DFT results

- orthorhombic CTe$_2$ (Pnma): rVV10 mean atomic volume 33.6 Å³/atom
- orthorhombic KCO$_2$H (Cmcm): DFT (PBEsol) mean atomic volume 13.6 Å³/atom
- hexagonal Sb$_2$O$_3$ (P6$_3$mc), P = 8 GPa: MS-B86bl mean atomic volume 13.0 Å³/atom; vs experiment: Sb2O3 (Fd-3m) at ambient pressure: volume 17.34 Å³/atom (diffraction)
- tetragonal SrYF$_5$ (P4/mmm): r2SCAN meta-GGA mean atomic volume 13.0 Å³/atom